{"formula": "SnSi3", "sg": "P3m1", "case": "at 1 GPa", "xc": "DFT (PBEsol)", "remark": "without LO-TO splitting", "highest phonon wavenumber at q = 0 (without LO–TO splitting) [cm^-1]": 466}
{"formula": "Mn2GaAlPb2", "sg": "P4mm", "xc": "MACE-MPA-0 (machine-learned potential)", "remark": "without LO-TO splitting", "highest phonon wavenumber at q = 0 (without LO–TO splitting) [cm^-1]": 240}
{"formula": "Cu3Sn", "sg": "P6_3/mmc", "case": "ε_[1-100] = +1.5%, uniaxial", "xc": "DFT (PBEsol)", "remark": "doubtful: the k-mesh, or the interpolation on it, may be too coarse; without LO-TO splitting", "highest phonon wavenumber at q = 0 (without LO–TO splitting) [cm^-1]": 229}
{"formula": "HgCd3S2Se2", "sg": "P3m1", "case": "+1% biaxial strain in the (0001) plane", "xc": "SevenNet-l3i5+D3(BJ) (machine-learned potential)", "remark": "without LO-TO splitting", "highest phonon wavenumber at q = 0 (without LO–TO splitting) [cm^-1]": 271}
{"formula": "GaAlSe3", "sg": "C2/m", "xc": "PET-MAD-S 1.6 (machine-learned potential)", "remark": "without LO-TO splitting", "highest phonon wavenumber at q = 0 (without LO–TO splitting) [cm^-1]": 331}
{"formula": "MgCdHgSe3", "sg": "P3m1", "xc": "PET-OMat-S (machine-learned potential)", "remark": "without LO-TO splitting", "highest phonon wavenumber at q = 0 (without LO–TO splitting) [cm^-1]": 272}
{"formula": "MgAl2SnO6", "sg": "R32", "xc": "rigid-ion Morse (force field)", "remark": "without LO-TO splitting", "highest phonon wavenumber at q = 0 (without LO–TO splitting) [cm^-1]": 879}
{"formula": "Ga4P3As", "sg": "Amm2", "case": "under an applied pressure of 6 GPa", "xc": "DFT (PBE)", "remark": "without LO-TO splitting", "highest phonon wavenumber at q = 0 (without LO–TO splitting) [cm^-1]": 376}
{"formula": "In2TeSe", "sg": "R3m", "xc": "PBE+D3(BJ)", "remark": "without LO-TO splitting", "highest phonon wavenumber at q = 0 (without LO–TO splitting) [cm^-1]": 209}
{"formula": "MgZnH3F", "sg": "Amm2", "xc": "PET-MAD-S 1.6 (machine-learned potential)", "remark": "without LO-TO splitting", "highest phonon wavenumber at q = 0 (without LO–TO splitting) [cm^-1]": 1519}
{"formula": "L10 PdPt", "sg": "P4/mmm", "xc": "DFT (PBE)", "remark": "without LO-TO splitting", "highest phonon wavenumber at q = 0 (without LO–TO splitting) [cm^-1]": 200}
{"formula": "Sc4BN5", "sg": "C2/m", "xc": "PET-MAD-S 1.6 (machine-learned potential)", "remark": "without LO-TO splitting", "highest phonon wavenumber at q = 0 (without LO–TO splitting) [cm^-1]": 686}
{"formula": "wurtzite ZnS", "case": "strained +3.6% in shear between [11-20] and [1-100]", "experiment": "unstrained ZnS (F-43m): highest zone-centre phonon = 278 cm⁻¹ (at 16 K, by Raman scattering)", "xc": "Stillinger-Weber (force field)", "remark": "without LO-TO splitting", "highest phonon wavenumber at q = 0 (without LO–TO splitting) [cm^-1]": 473}
{"formula": "zinc-blende GaSb", "sg": "F-43m", "experiment": "highest zone-centre phonon = 225.6 cm⁻¹ (zinc blende, Raman scattering)", "xc": "DFT (PBEsol)", "remark": "without LO-TO splitting", "highest phonon wavenumber at q = 0 (without LO–TO splitting) [cm^-1]": 223}
{"formula": "InP", "case": "ε_[111] = -2%, uniaxial", "experiment": "unstrained InP (zinc blende (B3), F-43m): highest zone-centre phonon = 306.9 cm⁻¹ (confocal micro-Raman)", "xc": "GFN1-xTB (tight binding)", "remark": "without LO-TO splitting", "highest phonon wavenumber at q = 0 (without LO–TO splitting) [cm^-1]": 341}
{"formula": "B8 AlP", "case": "ε_biax = +1% in the (0001) plane", "xc": "DFT (PBEsol)", "remark": "without LO-TO splitting", "highest phonon wavenumber at q = 0 (without LO–TO splitting) [cm^-1]": 442}
{"formula": "BiLuO3", "sg": "P3m1", "xc": "MACE-MPA-0 (machine-learned potential)", "remark": "without LO-TO splitting", "highest phonon wavenumber at q = 0 (without LO–TO splitting) [cm^-1]": 455}
{"formula": "Cd4SSeTe2", "sg": "R3m", "xc": "PET-OMat-S+D3(BJ) (machine-learned potential)", "remark": "without LO-TO splitting", "highest phonon wavenumber at q = 0 (without LO–TO splitting) [cm^-1]": 262}
{"formula": "SnSiO4", "sg": "Cmmm", "xc": "PBE+D3", "remark": "without LO-TO splitting", "highest phonon wavenumber at q = 0 (without LO–TO splitting) [cm^-1]": 803}
{"formula": "BaAl2RuO6", "sg": "P2_1/m", "xc": "MACE-MPA-0 (machine-learned potential)", "remark": "without LO-TO splitting", "highest phonon wavenumber at q = 0 (without LO–TO splitting) [cm^-1]": 913}
{"formula": "calcite-type ZnCO3", "experiment": "highest zone-centre phonon = 1408 cm⁻¹ (powder, Raman)", "xc": "DFT (PBE)", "remark": "without LO-TO splitting", "highest phonon wavenumber at q = 0 (without LO–TO splitting) [cm^-1]": 1369}
{"formula": "ZrSi3C4", "sg": "P3m1", "xc": "SevenNet-0 (machine-learned potential)", "remark": "without LO-TO splitting", "highest phonon wavenumber at q = 0 (without LO–TO splitting) [cm^-1]": 857}
{"formula": "ScInY2O6", "sg": "R3", "xc": "SevenNet-l3i5+D3(BJ) (machine-learned potential)", "remark": "without LO-TO splitting", "highest phonon wavenumber at q = 0 (without LO–TO splitting) [cm^-1]": 602}
{"formula": "Al3In", "sg": "Pm-3m", "xc": "MACE-MPA-0 (machine-learned potential)", "remark": "without LO-TO splitting", "highest phonon wavenumber at q = 0 (without LO–TO splitting) [cm^-1]": 219}